Computed values

Task: estimate the PET-OMat-S (machine-learned potential) result for MnCu4Sn (R3m).
Answer: mean atomic volume 14.3 Å^3/atom

Task: estimate the r2SCAN+rVV10 result for alpha-TiCl3 (R-3).
Answer: mean atomic volume 22.4 Å^3/atom
When TiCl3 (R-3) is measured, the volume is 24.04 Å³/atom (diffraction).